Computed values

| Crystal | Symmetry | Case | Method | Remark | Top optical phonon [cm⁻¹] | lab value |
|---|---|---|---|---|---|---|
| Ta3Nb3Pb2 | R32 | - | PET-OMAD-S (machine-learned potential) | without LO-TO splitting | 210 | - |
| WMo2N3 | P63/mmc | - | PET-MAD-S 1.6 (machine-learned potential) | without LO-TO splitting | 592 | - |
| rock-salt TiN | - | -2.4% uniaxial strain along [111] | GFN1-xTB (tight binding) | without LO-TO splitting | 295 | - |
| 2H-MoTe<sub>2</sub> | P6<sub>3</sub>/mmc, hexagonal | +2% biaxial strain in the (0001) plane | rVV10 | without LO-TO splitting | 267 | unstrained MoTe2 (P63/mmc): highest zone-centre phonon 290 cm⁻¹ (micro-Raman) |